GdLiS₂ [R-3m] was studied in revPBE0, where its magnetic moment per atom equals 1.75 μB per atom.
Within PET-OMAD-S (machine-learned potential), CaAl₂P₂ [R-3m] is found to have a polycrystalline shear modulus in the Voigt-Reuss-Hill approximation of 44.72 GPa, a modulus of elasticity (Hill average) of 110.0 GPa, a C11 of 142.9 GPa, a C12 of 32.42 GPa, a C13 of 35.62 GPa and a C33 of 119.2 GPa.
C22H18Cl2N2Pd [P-1] was studied in HSE06+D3(BJ), where its calculated bandgap energy equals 3.92 eV.
ordered GaTe₀.₅Se₀.₅ [P-3m1] was studied in vdW-DF-cx, where its volume equals 27.6 Å³ per atom.
A sheet of InSe was studied in HSE06@PBE, where its VBM depth below vacuum equals 6.37 eV.
Ag₂Sn₃Pb [Pn-3m] was studied in r²SCAN (remark: doubtful), where its N(E) within ~0.4 eV of EF equals 0.566 states/eV per atom.
D019 Fe3Ge [P63/mmc] (-1.2% biaxial strain in the (0001) plane) was studied in GGA-PBEsol, where its strain perpendicular to the (0001) plane equals 0.807 %.
NiAg2CuO4 [P2/m] (+1% biaxial strain in the (001) plane) was studied in r²SCAN, where its lattice parameter a equals 5.110 angstrom, its b lattice parameter equals 2.991 angstrom, its cell parameter along the c axis equals 6.382 angstrom, its density equals 7.149 g cm⁻³, its mean NN distance equals 1.970 angstrom and its smallest first-neighbour distance of silver equals 2.064 angstrom.
AgAlSe₂ (silver aluminum selenide) [Amm2] was studied in PET-OMat-S (machine-learned potential), where its volume equals 25.9 Å³ per atom. Experimentally, AgAlSe2 (I-42d) has a volume of 23.83 Å³/atom (diffraction).
ScAu₄Sn [F-43m] (cell parameters taken from ScCu₄Sn) was studied in WC, where its N(E) within ~0.2 eV of EF equals 0.578 states/eV per atom.
wurtzite zinc polonide was studied in PBEsol+SOC, where its volume equals 31.5 Å³ per atom. In experiments on ZnPo (F-43m), the volume is 31.39 Å³/atom (diffraction).
Within GGA-PBEsol, V₂Mo [P6₃/mmc] (cell parameters taken from Fe₂Mo) is found to have a mean NN distance of 2.416 angstrom and a mean bond length between the V site and its 6 nearest neighbours of 2.326 angstrom.